1. NaMg4LaBi4 (P2/m): PBEsol+D3(BJ) calculated minimum direct band gap 0.486 eV
2. YInN2 (P4/nmm): PBEsol calculated minimum direct band gap 0.674 eV
3. Ge3Si3N8 (Imm2), -1% isotropic strain within the (001) plane: HSE06@PBE calculated minimum direct band gap 3.312 eV
4. BaPbZr2O6 (P4/mmm): PBE0@PBE calculated minimum direct band gap 5.636 eV
5. Ga3PSb2 (Imm2): PBE calculated minimum direct band gap 0.184 eV
6. wurtzite AlN (P6_3mc), uniaxial ε_[0001] = +2%, ε⊥ = 0: PBE+D2 calculated minimum direct band gap 4.018 eV; vs measured: unstrained AlN (P63mc): band gap = 5.9 eV
7. β-NaFeO2-type ZnGeN2, +3% isotropic strain within the (001) plane: HSE06@PBE calculated minimum direct band gap 2.816 eV; vs measured: unstrained ZnGeN2 (Pna21): band gap = 3.2 eV (powder, diffuse reflectance at room temperature)
8. Na4TiP2O9 (Cmme), -1% uniaxial strain along [001]: PBE calculated minimum direct band gap 2.840 eV
9. ZrO2 (P42/nmc): LDA calculated minimum direct band gap 4.099 eV; vs measured: ZrO2 (tetragonal, P42/nmc): smallest direct gap = 5.87 eV (film, nanostructure, 5 nm layers in Al2O3 nanolaminate, Al2O3 absorption subtracted, optical transmission and reflection)
10. BiVO4 (P4/nbm), +2% isotropic strain within the (001) plane: HSE06 calculated minimum direct band gap 2.446 eV
11. LiSbOS (R3m): HSE06@PBE calculated minimum direct band gap 2.759 eV
12. LuGaO3 (C2/m): HSE06@PBE calculated minimum direct band gap 4.907 eV